Ag2GeO3 in Cmc2_1 / revTPSS (remark: doubtful: it includes the strain energy of another functional's geometry) / ΔHf -0.79 eV per atom
ordered Nb0.5Ta0.5Si in Pmm2, -3% strain applied along the [001] axis / PBEsol / longest Ta–neighbour distance in the first coordination sphere 3.278 Å / average transverse strain 0.824 %
Fe7Co in C2/m, +3% strain applied along the [001] axis / PBE / volume per atom 11.6 Å³ per atom
AgCu3O2 in Cmce / r²SCAN / longest O–neighbour distance in the first coordination sphere 1.825 Å
BiSbTe3 in R3m, +0.75% uniaxial strain along [11-20] / PET-MAD-S 1.6+D3(BJ) (machine-learned potential) / volume per atom 34.0 Å³ per atom
PbZrO3 in P4mm / PBEsol / average nearest-neighbor distance ⟨dNN⟩ 2.134 Å / unit-cell edge length a 4.117 Å / c 4.254 Å / average Zr-site bond length (5 nearest neighbors) 2.063 Å
CsCr2O6 in Fd-3m, on the lattice of CsMo2O6 / PBE / average nearest-neighbor distance ⟨dNN⟩ 2.075 Å / average Cr-site bond length (6 nearest neighbors) 1.916 Å
Ta4AlGeC2 in P-6m2 / PET-OMat-S (machine-learned potential) / B0 195 GPa
ZnCdAl in P4mm, -3% uniaxial strain along [110], other dimensions held / PBEsol / mean density of states in a window of roughly ±0.2 eV centred on EF 0.268 states/eV per atom / avg. Fermi velocity vF 10.43 10⁵ m/s / strain energy per atom 6.787 meV/atom / σ (uniaxial, tension positive) -4.022 GPa
Ni2CuAl2 in I4/mmm / r²SCAN (remark: doubtful: it includes the strain energy of another functional's geometry) / ΔHf -0.40 eV per atom
ZrO2 in C2/m / LDA / calculated lowest direct bandgap 4.633 eV; vs measured: ZrO2 (monoclinic, P21/c): smallest direct gap 5.3 eV (electron energy loss spectroscopy)
SnSiGe2O8 in C2/m, C2/m order with 33% unlike pairs / r²SCAN / hole conductivity effective mass (directional harmonic mean) 1.390 m₀ / relative energy E_rel (reference: P-1 ordering) 28.23 meV/atom
tetrataenite (FeNi) / PBEsol / volume per atom 10.8 Å³ per atom; vs measured: volume 11.49 Å³/atom (diffraction)
MgZn2O3 in P3m1, +1.5% biaxial strain in the (10-10) plane, other dimensions held / PBEsol / electron effective mass m* 0.21 m₀
ordered Ga0.5Al0.5P0.75As0.25 in Amm2 / PBEsol+D3 / volume per atom 20.8 Å³ per atom
Bi2Te3, sheet, +2% uniaxial strain along a shortest lattice vector / PBEsol / average nearest-neighbor distance ⟨dNN⟩ 3.078 Å / separation of the outermost nuclei along the surface normal 7.446 Å / d_min(Te–first shell) 3.040 Å / longest Te–neighbour distance in the first coordination sphere 3.236 Å / lateral strain ε_lat (in-plane) -0.529 %